Computed values

NbSSe (P3m1, no. 156)
functional: r2SCAN+D3(BJ)
D(E) averaged from about 0.4 eV below to about 0.4 eV above E<sub>F</sub>: 0.696 states/eV per atom

ordered Hf<sub>0.5</sub>Zr<sub>0.5</sub>SeTe (C2/m, no. 12), biaxial ε<sub>∥</sub> = -1.6%, (100) plane
functional: r2SCAN+D3(BJ)
calculated electronic band gap: 0.0 eV

Au<sub>2</sub>GaSnSr (Imm2, no. 44)
functional: DFT (PBEsol)
B<sub>0</sub>: 71 GPa

MgAl2Se4 (P-42m)
functional: DFT (PBEsol)
conduction-band effective mass: 0.21 m₀

B<sub>2</sub>NP (P-4m2, no. 115), [001] axis strained by +2%, remaining dimensions unchanged
functional: GFN1-xTB (tight binding)
strain energy: 4.964 meV atom⁻¹
tension-positive uniaxial stress: 8.875 GPa

Ta6Cd3Ag (Amm2)
functional: SCAN+rVV10
D(E) averaged from about 0.2 eV below to about 0.2 eV above E<sub>F</sub>: 0.472 states/eV per atom

ordered K<sub>0.5</sub>Li<sub>0.5</sub>I (Cmcm, no. 63)
functional: PET-MAD-S 1.6 (machine-learned potential)
heat of formation: -1.7 eV/atom

AgF<sub>4</sub>La (P4/mmm, no. 123)
functional: DFT (PBEsol)
low-frequency dielectric constant: 10

ordered BaRh<sub>2</sub>GeAs<sub>0.5</sub>P<sub>0.5</sub> (Amm2, no. 38)
functional: SOGGA
heat of formation: -0.9 eV/atom

gallium mononitride, under +4.5% shear between [11-20] and [1-100]
functional: DFT (PBEsol)
remark: without LO-TO splitting
top zone-centre optical mode: 678 cm⁻¹
experiment: unstrained GaN (P63mc): highest zone-centre phonon = 692 cm⁻¹ (300 K, inelastic x-ray scattering)

ordered Sn<sub>0.25</sub>Ge<sub>0.5</sub>Si<sub>0.25</sub>O<sub>2</sub> (P-4, no. 81)
functional: MACE-MPA-0 (machine-learned potential)
B<sub>0</sub>: 28 GPa

Ag4Cu4BiSb3 (P-43m)
functional: HISS
atomic volume: 20 Å^3/atom

Sn2Hg2STe2Se (Pm)
functional: rVV10
atomic volume: 29 Å^3/atom

BeHg4Se5 (I-4), +1% biaxial strain in the (001) plane
functional: vdW-DF2
lowest zone-center optical phonon frequency (negative if imaginary): 17.02 cm⁻¹

Mg2V2O7 (C2/m)
functional: DFT (PBEsol)
lowest zone-center optical phonon frequency (negative if imaginary): 74.97 cm⁻¹
mean electronic dielectric constant ε<sub>∞</sub>: 4.415
mean long-wavelength refractive index: 2.101

Ag<sub>2</sub>CaSe<sub>2</sub> (P-3m1, no. 164), lattice fixed to that of CaAg<sub>2</sub>Te<sub>2</sub>
functional: r2SCAN50
calculated direct band gap: 3.646 eV

AuMgBi (P3m1)
functional: HSE06 hybrid DFT
calculated electronic band gap: 0.0 eV

ordered Al<sub>0.5</sub>Ga<sub>0.5</sub>Sb (P3m1, no. 156), m/n superlattice, m = 3, n = 3
functional: r2SCAN meta-GGA
calculated density: 4.845 g/cm3
average nearest-neighbor distance: 2.661 Å
cell length a: 4.354 Å
c: 21.30 Å
average distance from Ga to its 4 nearest neighbors: 2.661 Å
average distance from Al to its 4 nearest neighbors: 2.670 Å

Hf<sub>3</sub>S<sub>8</sub>W (P-6m2, no. 187)
functional: rVV10
B<sub>0</sub>: 47 GPa

AtCd<sub>2</sub>P (I-42d, no. 122)
functional: DFT (PBEsol)
B<sub>0</sub>: 37 GPa

PbSi3CGe3 (Pmm2), +1.2% biaxial strain in the (100) plane
functional: GFN1-xTB (tight binding)
strain energy: 2.976 meV atom⁻¹
⟨σ<sub>∥</sub>⟩ (tension positive): 1.796 GPa

AgB<sub>6</sub>Nb<sub>2</sub> (P6/mmm, no. 191)
functional: PET-OMAD-S (machine-learned potential)
elastic stiffness constant C<sub>44</sub>: 106.0 GPa
Poisson's ratio from the Hill-averaged bulk and shear moduli: 0.281
aggregate compressional wave velocity V<sub>P</sub>: 7.548 km s⁻¹
speed of sound (shear waves, polycrystal): 4.169 km s⁻¹
θ<sub>D</sub> from elastic constants: 654.9 K

BCLa<sub>4</sub>Pd<sub>2</sub>Zn<sub>2</sub> (I4/mmm, no. 139)
functional: HSE06 hybrid DFT
calculated electronic band gap: 0.0 eV

ordered W<sub>0.5</sub>Mo<sub>0.5</sub>SSe (P-6m2, no. 187)
functional: rVV10
elastic stiffness constant C<sub>13</sub>: 13.40 GPa
elastic stiffness constant C<sub>33</sub>: 56.03 GPa
elastic stiffness constant C<sub>44</sub>: 14.06 GPa
Poisson's ratio from the Hill-averaged bulk and shear moduli: 0.236

CaHfP (P4/nmm, no. 129)
functional: DFT (PBEsol)
B<sub>0</sub>: 80 GPa

ordered BeMgS<sub>0.5</sub>Te<sub>1.5</sub> (Pmm2, no. 25)
functional: HSE06 hybrid DFT
calculated electronic band gap: 2.4 eV

SrCuNiZn2 (Cmcm), on the lattice of SrNiAuZn2
functional: HSE06 hybrid DFT
D(E) averaged from about 0.2 eV below to about 0.2 eV above E<sub>F</sub>: 0.416 states/eV per atom

BaBr<sub>6</sub>Ca<sub>2</sub> (P-31m, no. 162)
functional: TASK
harmonic mean of the directional hole effective masses: 3.250 m₀

Co<sub>2</sub>GaTa (I4/mmm, no. 139)
functional: MACE-MPA-0 (machine-learned potential)
atomic volume: 13 Å^3/atom
experiment: Co2GaTa (Fm-3m): volume = 12.99 Å³/atom (diffraction)

ordered Sr<sub>0.5</sub>Ca<sub>0.5</sub>O (R-3m, no. 166), biaxial ε<sub>∥</sub> = -1.5%, (11-20) plane
functional: DFT (PBEsol)
lowest zone-center optical phonon frequency (negative if imaginary): 142.1 cm⁻¹
average κ<sub>L</sub> at 300 K: 9.015 W m⁻¹ K⁻¹
lattice thermal conductivity perpendicular to the c axis at 300 K: 9.183 W m⁻¹ K⁻¹
lattice thermal conductivity κ<sub>L</sub> along c at 300 K: 8.680 W m⁻¹ K⁻¹
isotopically pure lattice thermal conductivity κ<sub>pure</sub> at 300 K, averaged over x, y and z: 9.084 W m⁻¹ K⁻¹

ScTaO4 (C2/c), -1.2% biaxial strain in the (001) plane
functional: r2SCAN meta-GGA
remark: without LO-TO splitting
top zone-centre optical mode: 834 cm⁻¹

dimagnesium silicide (P4/nmm, no. 129)
functional: LAK
atomic volume: 20 Å^3/atom
experiment: Mg2Si (Fm-3m): volume = 21.22 Å³/atom (diffraction)